Computed values

PET-OMat-S (machine-learned potential) gives AlCr$_{2}$Mn$_{3}$ (P4/mmm, #123) (at a pressure of 10 GPa) (remark: without LO-TO splitting) a highest Γ-point phonon frequency of 409 cm⁻¹. DFT-r2SCAN predicts that 3R-copper aluminum dioxide ((10$\bar{1}$0)-plane biaxial strain: +3%) (remark: without LO-TO splitting) has a highest Γ-point phonon frequency of 711 cm⁻¹. As measured, unstrained CuAlO2 (delafossite 3R, R-3m) has a highest zone-centre phonon of 773 cm⁻¹ (powder, 300 K, Raman spectroscopy).